Calculated properties

| Formula | Space group | System | Method | Remark | Result | measured |
|---|---|---|---|---|---|---|
| PtSTe | P3m1, No. 156 | at a pressure of 1 GPa | vdW-DF-cx | - | calculated VBM–CBM gap 0.0 eV | - |
| Cu2Ta2O7 | C2, No. 5 | - | rSCAN | - | calculated VBM–CBM gap 1.7 eV | - |
| Nb4MnSi | P4/mcc | - | PBE | - | cell length a 6.240 angstrom; c lattice constant 5.094 angstrom | - |
| Sn3PO4F3 | R3, No. 146 | - | revTPSS | - | effective mass of electrons 0.85 m0 | - |
| ordered Hf0.25Zr0.75O2 | Amm2, No. 38 | (001)-plane biaxial strain: -3% | HSE06@PBE | - | calculated VBM–CBM gap 6.4 eV | - |
| Al2B3N4P | Imm2, No. 44 | applied [001]–[100] shear of +3.38% | PBE | - | lowest optical-branch frequency at the BZ center (negative for an imaginary mode) 209.5 1/cm | - |
| ordered Hf0.2Zr0.8N | I4/m, No. 87 | under uniaxial strain of -0.5% in the [001] direction | PBE | - | mean density of states in a window of roughly ±0.2 eV centred on EF 0.316 states/eV per atom | - |
| wurtzite indium antimonide | P63mc, No. 186 | - | PBE | - | cell length a 4.681 angstrom; c lattice constant 7.699 angstrom; calculated density 5.378 g/cc; nearest-neighbor distance averaged over all atoms 2.871 angstrom | InSb (P63mc): a = 4.571, c = 7.522 Å (nanostructure, X-ray diffraction); InSb (phase not stated): density 5.79 g/cm³ (single crystal, 4 K) |
| Mg2HgZnO4 | I4mm | - | LDA | doubtful: it includes the strain energy of another functional's geometry | enthalpy of formation -1.9 eV atom⁻¹ | - |
| SnSi4C5 | P3m1 | +1.5% uniaxial strain along [11-20] | rSCAN | - | effective mass of electrons 0.42 m0 | - |
| h-scandium nitride | - | - | WC | - | calculated VBM–CBM gap 0.3 eV | ScN (Fm-3m): band gap 0.9 eV |
| BaMnSb2 | I4/mmm, No. 139 | +1.5% uniaxial deformation along [110], cell otherwise fixed | PBEsol | - | magnetization M 0.0 Bohr magnetons per atom | - |
| InBSF4 | F-43m, No. 216 | - | PBEsol | - | enthalpy of formation -1.9 eV atom⁻¹ | - |
| ordered Mg0.5Zn0.5O | P3m1, No. 156 | at a pressure of 5 GPa | PBE | - | cell length a 3.240 angstrom; c lattice constant 10.39 angstrom; calculated density 4.278 g/cc; nearest-neighbor distance averaged over all atoms 1.970 angstrom; minimum first-shell distance around O 1.959 angstrom; maximum first-shell O–neighbour separation r_max 1.988 angstrom | - |
| Hg3S2Se | I-4m2 | on the lattice of Cd3S2Se | PET-OMat-S (machine-learned potential) | - | B0 54 GPa | - |
| MoWS4 | P-6m2 | +1% biaxial strain in the (0001) plane | PBE+D3(BJ) | - | lowest optical-branch frequency at the BZ center (negative for an imaginary mode) 33.56 1/cm | - |
| Zn2SbI | P-6m2, No. 187 | at a pressure of 0.5 GPa | PBEsol | without LO-TO splitting | highest-frequency Γ mode without LO–TO splitting 144 1/cm | - |
| Hf3S4Se2 | P-3m1, No. 164 | P-3m1 ordering, 33% unlike pairs | PBE+D3(BJ) | - | harmonic average of the effective mass of holes over crystal directions 0.297 m0 | - |
| TiTaCo6 | P4/mmm | - | LDA | doubtful: it includes the strain energy of another functional's geometry | enthalpy of formation -0.3 eV atom⁻¹ | - |
| Sn3N2P2 | P21/m, No. 11 | - | PBEsol | - | average Sn-site bond length (first coordination sphere) 2.133 angstrom | - |
| Pt2Co2SiPd3 | Pm, No. 6 | - | r2SCAN+rVV10 | doubtful: it includes the strain energy of another functional's geometry | enthalpy of formation -0.2 eV atom⁻¹ | - |
| Cd2LiGe | F-43m, No. 216 | - | PBEsol | - | mean density of states in a window of roughly ±0.2 eV centred on EF 0.414 states/eV per atom; average Fermi velocity 9.120 10⁵ m/s | - |
| Mo4InSe8 | F-43m, No. 216 | under uniaxial strain of +1.5% in the [110] direction | PBEsol | doubtful: the cells may differ in a second way, such as a distortion that only some of them made, so their differences needn't come from the stated change | largest local spin magnetic moment μ_spin 0.192 Bohr magnetons; elastic strain energy -1.689 meV atom⁻¹; σ (uniaxial, tension positive) 0.781 GPa | - |
| ordered AlTe0.5Se0.5 | P3m1, No. 156 | - | MACE-MPA-0+D3(BJ) (machine-learned potential) | - | B0 27 GPa | - |